Simulation summary

Within DFT (r2SCAN), BiOsSe in P2_1/c, No. 14 is found to have a mean Bader basin volume (Bi) of 24.1 Å³, a mean Bader basin volume (Os) of 19.0 Å³ and a mean Bader basin volume (Se) of 21.0 Å³.

KCd13 in Fm-3c, No. 226 was studied in DFT (r2SCAN), where its volume equals 23.7 Å³ per atom. In experiments on KCd13 (Fm-3c), the volume is 23.39 Å³/atom (diffraction).